DFT results

Formula & Space group & Case & Functional & Remark & Result & experiment \\
\hline
MgGeIn2Sb2O8 & Cm, no. 8 & - & SevenNet-0 (machine-learned potential) & doubtful: it relaxed to a cell whose proportions differ from the given one's by over 8% & formation enthalpy -1.5 eV atom⁻¹ & - \\
NiTaGe & Pnma, no. 62 & - & SevenNet-0 (machine-learned potential) & - & formation enthalpy -0.5 eV atom⁻¹ & - \\
ZrNiSi2 & Pmn21 & - & SevenNet-0 (machine-learned potential) & without LO-TO splitting & highest-frequency Γ mode without LO–TO splitting 374 cm^-1 & - \\
NiCoFe2Mn & Fmm2, no. 42 & uniaxial strain ∥ [010]: +2% & PET-OMat-S (machine-learned potential) & - & total energy per atom referenced to zero strain 1.465 meV atom⁻¹; uniaxial stress (+ tensile, − compressive) 2.208 GPa & - \\
Ir6CrMo & P4/mmm, no. 123 & under uniaxial strain of -4.5% in the [100] direction, other dimensions fixed & PET-OMat-S (machine-learned potential) & - & total energy per atom referenced to zero strain 63.21 meV atom⁻¹; uniaxial stress (+ tensile, − compressive) -34.12 GPa & - \\
NbRu4Al3 & P4/mmm & - & HSE06 & - & DOS within ~0.4 eV of EF 0.382 states/eV per atom & - \\
Rb2Cd2PBi & P4mm, no. 99 & - & r2SCAN & - & formation enthalpy -0.4 eV atom⁻¹ & - \\
Cs3AlF6 & I4/mmm & - & r2SCAN & - & average volume per atom 20 A^3/atom & Cs3AlF6 (Fm-3m): volume = 20.26 Å³/atom (diffraction) \\